Computed values

magnesium hexafluorozirconate (MgZrF6) (Fm-3m), Nb incorporated on the Zr sublattice, 1/4 substitution | HSE | calculated largest spacing between adjacent energy levels near the Fermi level 5.526 eV | calculated HOMO-LUMO gap 2.252 eV | total spin magnetic moment of the cell 1 μ_B | maximum spin magnetic moment on a single atom 0.816 μ_B
SnP2O6F2 (P-3), Si incorporated on the P sublattice, 1/6 substitution | TM | calculated largest spacing between adjacent energy levels near the Fermi level 4.461 eV | calculated HOMO-LUMO gap 0.320 eV
Ca2BiTaO6 (R-3), Pb incorporated on the Bi sublattice, 1/4 substitution | HSE | calculated largest spacing between adjacent energy levels near the Fermi level 2.096 eV | calculated HOMO-LUMO gap 0.000 eV
Mg2CdZnO4 (I-42m) | vdW-DF-cx | calculated largest spacing between adjacent energy levels near the Fermi level 1.397 eV | calculated HOMO-LUMO gap 1.397 eV
KAgF6 (R-3m), Cd substituting for Ag, 1 in 4 | PBEsol+D3(BJ) | calculated largest spacing between adjacent energy levels near the Fermi level 0.487 eV | calculated HOMO-LUMO gap 0.000 eV
CsAgTeS3 (P21/c), Sb incorporated on the S sublattice (site 3 of 3), 1/12 substitution | M11 (remark: doubtful: a hybrid seldom loses a moment, so this one has probably kept a false state from its start) | calculated largest spacing between adjacent energy levels near the Fermi level 2.920 eV | calculated HOMO-LUMO gap 0.000 eV | total spin magnetic moment of the cell 0.000 μ_B | maximum spin magnetic moment on a single atom 0.000 μ_B [lab value: undoped CsAgTeS3 (β-KAgTeS3 type): band gap 2.4 eV]
Mo2S2SeTe (R3m), neutral Mo-on-S antisite defect (site 2 of 2), simulation box of 24 atoms | rVV10 | calculated largest spacing between adjacent energy levels near the Fermi level 0.330 eV | calculated HOMO-LUMO gap 0.000 eV
chalcopyrite CuInS2 (I-42d), Li substituting for Cu, 1 in 8 | LC-ωPBE | calculated largest spacing between adjacent energy levels near the Fermi level 6.151 eV | calculated HOMO-LUMO gap 6.151 eV [lab value: undoped CuInS2 (chalcopyrite, I-42d): band gap 1.43 eV]
rhombohedral lanthanum aluminate, Bi incorporated on the Al sublattice, 1/8 substitution | RS-DDH | calculated largest spacing between adjacent energy levels near the Fermi level 4.758 eV | calculated HOMO-LUMO gap 4.758 eV [lab value: undoped LaAlO3 (perovskite, R-3c): band gap 5.6 eV]
AgIn3P2Te2 (P-4m2), Ge substituting for P, 12.5% Ge | HSE (remark: doubtful: differences from other cells or methods may come from unequal k-meshes, smearings or other settings) | calculated largest spacing between adjacent energy levels near the Fermi level 0.627 eV
ZrTiGe4O12 (C2), neutral Li at an interstitial site, simulation box of 36 atoms | GGA-PBEsol | calculated largest spacing between adjacent energy levels near the Fermi level 3.593 eV | calculated HOMO-LUMO gap 0.000 eV
BeCd3Zn2Te6 (P1), Mn incorporated on the Zn sublattice (site 1 of 2), 1/4 substitution | DD-r2SCANH | calculated largest spacing between adjacent energy levels near the Fermi level 2.236 eV | calculated HOMO-LUMO gap 2.236 eV | total spin magnetic moment of the cell 5 μ_B | maximum spin magnetic moment on a single atom 4.468 μ_B
Al6As5Sb (P-4m2), Te substituting for As (site 3 of 3), 1 in 20 | HSE | calculated largest spacing between adjacent energy levels near the Fermi level 1.492 eV | calculated HOMO-LUMO gap 0.000 eV
In7GaP3As5 (P1), neutral P vacancy (site 1 of 3), 32-atom cell | r²SCAN | calculated largest spacing between adjacent energy levels near the Fermi level 0.323 eV | calculated HOMO-LUMO gap 0.000 eV
silica (SiO2) (P1), Nb incorporated on the Si sublattice (site 2 of 4), 25% Nb substitution | GW (G₀W₀@r2SCAN) (remark: doubtful) | calculated largest spacing between adjacent energy levels near the Fermi level 4.098 eV [lab value: undoped SiO2 (quartz, P3121): band gap 9.0 eV (approximate)]
titanium dioxide-II (Pbcn) | LDA+U+SOC | calculated largest spacing between adjacent energy levels near the Fermi level 2.586 eV | calculated HOMO-LUMO gap 2.586 eV [lab value: TiO2 (Pbcn): band gap 3.18 eV (powder, nanostructure, valence-loss EELS and UV-VIS diffuse reflectance)]
Nb2Tl5S4Cl9 (Immm), Cd incorporated on the Tl sublattice (6-fold site), 1/10 substitution | DD-r2SCANH | calculated largest spacing between adjacent energy levels near the Fermi level 2.114 eV | maximum spin magnetic moment on a single atom 0.057 μ_B
Sr2OBr2 (Ibam) | mTASK | calculated largest spacing between adjacent energy levels near the Fermi level 6.333 eV | calculated HOMO-LUMO gap 6.333 eV
Pb3Sn2SSe4 (I4/mmm) | HISS | calculated largest spacing between adjacent energy levels near the Fermi level 0.253 eV | calculated HOMO-LUMO gap 0.253 eV
YLuO3 (R3c), neutral Y-on-Lu antisite, 30-atom cell | r2SCAN+rVV10 | calculated largest spacing between adjacent energy levels near the Fermi level 4.774 eV | calculated HOMO-LUMO gap 4.774 eV
Hf2TiSiC4 (P3m1), Sc incorporated on the Ti sublattice, 1/4 substitution | LDA | calculated largest spacing between adjacent energy levels near the Fermi level 0.682 eV | calculated HOMO-LUMO gap 0.000 eV
CaMgTaN3 (P21/m), neutral H interstitial, 24-atom cell | HSE | calculated largest spacing between adjacent energy levels near the Fermi level 1.678 eV | calculated HOMO-LUMO gap 0.000 eV
Sr3Sc4O9 (R3), La incorporated on the Sc sublattice (site 2 of 4), 1/8 substitution | r2SCAN+rVV10 | calculated largest spacing between adjacent energy levels near the Fermi level 3.911 eV | calculated HOMO-LUMO gap 3.911 eV
Pb3SnSeTe3 (Pmm2), neutral Te-on-Se antisite defect, simulation box of 32 atoms | mBEEF | calculated largest spacing between adjacent energy levels near the Fermi level 0.467 eV | calculated HOMO-LUMO gap 0.467 eV
LiNbO3-type magnesium titanate, Ir incorporated on the Ti sublattice, 12.5% Ir substitution | r²SCAN (remark: doubtful) | calculated largest spacing between adjacent energy levels near the Fermi level 1.463 eV [lab value: undoped MgTiO3 (geikielite, R-3): band gap 3.7 eV]
Hf2Sn2PtSe10, sheet | HSE | calculated largest spacing between adjacent energy levels near the Fermi level 1.554 eV | calculated HOMO-LUMO gap 1.554 eV
InGa2As3 (P31m), Sb incorporated on the As sublattice (next to 4 Ga), 1/18 substitution | HSE | calculated largest spacing between adjacent energy levels near the Fermi level 0.722 eV | calculated HOMO-LUMO gap 0.722 eV
alpha-PbO2-type tin dioxide, Pd incorporated on the Sn sublattice, 1/8 substitution | TASK | calculated largest spacing between adjacent energy levels near the Fermi level 1.907 eV | calculated HOMO-LUMO gap 1.907 eV [lab value: SnO2 (Pbcn): band gap 3.74 eV (film, optical transmission)]
Si2N2O (Cmc21), Ru substituting for Si, 12.5% Ru | HSE | calculated largest spacing between adjacent energy levels near the Fermi level 2.753 eV | calculated HOMO-LUMO gap 2.753 eV
RbFeGaF6 (P312), neutral Rb interstitial, 27-atom cell | GGA-PBEsol | calculated largest spacing between adjacent energy levels near the Fermi level 1.638 eV | calculated HOMO-LUMO gap 0.000 eV
Ba2FeGe2O7 (P-421m), neutral O vacancy (next to 1 Ge), 48-atom cell | r²SCAN | calculated largest spacing between adjacent energy levels near the Fermi level 1.547 eV | calculated HOMO-LUMO gap 0.698 eV
Cs2NH5 (Cm), neutral H monovacancy (site 1 of 4), simulation box of 32 atoms | mBJ (remark: doubtful) | calculated largest spacing between adjacent energy levels near the Fermi level 2.425 eV